* ScGaN2 [R-3m]: PBE0 computed band gap 3.38 eV
* Cs2BrI [P4/mmm]: GGA-PBE unit cell dimension a 4.523 Å, unit-cell parameter c 9.065 Å, crystal density 4.232 g/cm3, mean nearest-neighbour distance 3.889 Å, min. Br–1NN distance 3.857 Å, first-shell Br bond distance (max.) 3.857 Å
* Mo6TlTe8 [R-3]: PET-OMat-S (machine-learned potential) formation energy -0.24 eV per atom
* TaRuBa$_2$O$_6$ [Fm$\bar{3}$m], +2% uniaxial strain along [001]: PET-OMat-S (machine-learned potential) V/N 13.8 Å^3/atom
* In$_8$CuAg$_3$ [C222], -2.4% uniaxial strain along [100], other dimensions held: GGA-PBE (remark: doubtful) energy relative to the unstrained structure 2.911 meV per atom
* Ni$_2$WTiSi$_4$ [P2/m], at 8 GPa: GGA-PBE electronic DOS in a window of about ±0.2 eV centered on the Fermi energy 0.461 states/eV per atom
* zinc-blende boron monophosphide [F$\bar{4}$3m], +1.5% uniaxial strain along [111]: r²SCAN (remark: without LO-TO splitting) highest phonon wavenumber at q = 0 (without LO–TO splitting) 815 cm^-1; vs lab value: unstrained BP (zinc blende, F-43m): highest zone-centre phonon = 794 cm⁻¹ (300 K, Raman scattering)
* Li6NbAsO8 [P2], +3% uniaxial strain along [010]: PET-MAD-S 1.6+D3(BJ) (machine-learned potential) energy relative to the unstrained structure 3.641 meV per atom, uniaxial stress (+ tensile, − compressive) 4.291 GPa
* PtVTe$_4$ [P$\bar{3}$m1]: GGA-PBEsol V/N 24.9 Å^3/atom
* NiCoPBr [P3m1]: PET-OMat-S (machine-learned potential) formation energy 0.02 eV per atom
* PbCd$_3$O$_4$ [I4mm]: LDA (remark: doubtful: it includes the strain energy of another functional's geometry) formation energy -0.98 eV per atom
* Al$_2$GaLuO$_6$ [R3], +2.4% biaxial strain in the (10-10) plane: PBE+D3 conduction-band effective mass 0.35 m_e
* germanium dihydride [P4$_3$2$_1$2], +2.25% shear strain between [100] and [001]: rev-vdW-DF2 computed band gap 1.09 eV
* CoGeH3 [Cmcm], at 4 GPa: r2SCAN+rVV10 electronic DOS in a window of about ±0.2 eV centered on the Fermi energy 0.311 states/eV per atom
* Ti$_5$CN$_4$ [C2/m], -1% biaxial strain in the (001) plane: MACE-MPA-0 (machine-learned potential) V/N 9.5 Å^3/atom
* MgSiO3 [C2/m], -1.5% biaxial strain in the (100) plane: rigid-ion Morse (force field) (remark: without LO-TO splitting) highest phonon wavenumber at q = 0 (without LO–TO splitting) 946 cm^-1; vs lab value: unstrained MgSiO3 (R-3): highest zone-centre phonon = 802 cm⁻¹ (powder, 293 K, Raman spectroscopy)